Task: estimate the LAK result for Lu2ScAlO6 (P4/mmm) (remark: doubtful).
Answer: hole conductivity effective mass (directional harmonic mean) 0.697 mₑ

In experiments on unstrained MnTiO3 (R-3), the ordered moment is 4.529 μB (for Mn, 5 K, neutron powder diffraction).
Task: estimate the DFT-PBEsol result for pyrophanite (MnTiO3) (R-3) (-4.5% biaxial strain in the (0001) plane, other dimensions held).
Answer: hole conductivity effective mass (directional harmonic mean) 1.332 mₑ, maximum local spin moment 3.940 μB, strain-induced change in total energy 66.89 meV atom⁻¹ and average in-plane stress (σ_xx + σ_yy)/2 (tensile > 0) -23.68 GPa

Task: estimate the DFT (r2SCAN) result for ordered Hg0.5Zn0.5S (P3m1).
Answer: hole conductivity effective mass (directional harmonic mean) 0.304 mₑ

Task: estimate the LAK result for ordered Mg0.75Hg0.25F2 (C2/m) (remark: doubtful).
Answer: hole conductivity effective mass (directional harmonic mean) 7.001 mₑ